## Na2Zn2O3 (space group P43212)
DFT (r2SCAN) results
ΔHf: -1.58 eV/atom

## FeSi-type RuSi (space group P213)
hybrid DFT (HSE06) results
calculated Eg (direct): 0.83 eV
lab value: band gap = 0.26 eV (electrical transport)

## PbAl2O(BO3)2 (space group R32)
DFT (r2SCAN) results
ΔHf: -2.67 eV/atom

## HfZr2Cu (space group Cmcm)
DFT (r2SCAN) results
ΔHf: -0.05 eV/atom

## BiPdSe (space group P2_13)
r2SCAN+rVV10 results
net magnetic moment μ: 0.00 Bohr magnetons per atom

## La2Hg3 (space group I4/mmm)
DFT (r2SCAN) results
remark: the magnetic order is undecided
net magnetic moment μ: 0.06 Bohr magnetons per atom

## dolomite-type SrSn(BO3)2
DFT (r2SCAN) results
atomic volume: 11.9 Å^3/atom
lab value: volume = 11.82 Å³/atom (diffraction)

## CuZn2InSe4 (space group I-42m), temperature: 600, bands: hse06, carriers: holes, doping: 19
AMSET without the carriers' screening of phonons (r2SCAN's bands fitted to HSE06's, with spin-orbit coupling) results
AMSET-predicted Seebeck coefficient α at nh = 10¹⁹ cm⁻³ and T = 600 K: 432 μV K⁻¹
maximum p-type power factor at 600 K from AMSET: 17.2 μW/(cm K²)
p-type PF_max (AMSET, best axis, 600 K): 17.4 μW/(cm K²)
ratio of the maximum p-type power factor along the best axis to the worst-axis power factor at the same carrier concentration (AMSET, 600 K): 1.0
figure of merit zT at 600 K and optimal hole doping, using an assumed value of κl: 0.61

## Pb2ZrTiO6 (space group P4mm)
r2SCAN+rVV10 results
net magnetic moment μ: 0.00 Bohr magnetons per atom

## MgFe2O4 (space group Fd-3m)
DFT (r2SCAN) results
elastic shear modulus: 69 GPa
Young's modulus (Y): 183 GPa
lab value: MgFe2O4 (alloy, Fd-3m): shear modulus = 80.1 GPa (ultrasonics at 300 MPa)

## MgPd2 (space group Pnma)
r2SCAN+rVV10 results
ħω_p,a: 5.05 eV
plasma energy along the b direction: 3.73 eV
ωp (E ∥ c): 5.09 eV
largest principal value of the plasma frequency tensor: 5.09 eV

## DyRhSi (space group Pnma)
anisotropic Eliashberg theory in r2SCAN results
r2SCAN superconducting critical temperature from the anisotropic Eliashberg equations with any spin–orbit coupling (SOC) correction applied: 0.5 K